Simulation summary

With HSE06@PBE, we obtain for a (11-20)-oriented ZnHgS2 surface (P3m1) (7.9-Å-thick slab) an ionization potential of 6.58 eV.

Calculations on a (010)-oriented Bi4AsTe4I surface (C2/m) (6.5-Å-thick slab) with DFT (PBE) yield an ionization potential of 4.85 eV.

With r2SCAN+rVV10, we obtain for a two-dimensional structure of Sb2STe2 (R3m) (2L) (remark: doubtful) an ionization potential of 5.80 eV.

With DFT-LDA, we obtain for the (11-20) surface of InGaAlN3 (P3m1) (9.9 Å film) an ionization potential of 5.65 eV.

Calculations on the (100) surface of GaAlWO6 (P-421m) (6.9 Å film) with DFT (PBE) yield an ionization potential of 7.71 eV.

With DFT-LDA, we obtain for a (110)-oriented SnS surface (Pnma) (5.6-Å-thick slab) an ionization potential of 5.39 eV. When SnS (Pnma) is measured, the ionisation energy is 4.71 eV (single crystal, 300 K, XPS).

With HSE06@PBE, we obtain for a two-dimensional structure of delta-GaSe (P6_3mc) (3L) an ionization potential of 5.66 eV. Experiment gives GaSe (P-6m2) an ionisation energy of 5.4 eV (ultraviolet photoemission in ultrahigh vacuum).

Calculations on a two-dimensional structure of 1T-HfSe2 (3L) with DFT (r2SCAN) yield an ionization potential of 5.77 eV.

With PBEsol+D3(BJ), we obtain for a (11-20)-oriented SnGe surface (P3m1) (film thickness: 6.5 Å, termination: H) an ionization potential of 4.64 eV.

Calculations on a (100)-oriented ZrHfS4 surface (I-4m2) (7.6-Å-thick slab) with SCAN yield an ionization potential of 5.99 eV.

Calculations on a two-dimensional structure of GaInS2 (R3m) (layer count 1) with PBE+D3 (remark: doubtful) yield an ionization potential of 6.25 eV.

Calculations on a (100)-oriented FeCeSi surface (P4/nmm) (4.0-Å-thick slab) with DFT (PBEsol) yield an ionization potential of 3.27 eV.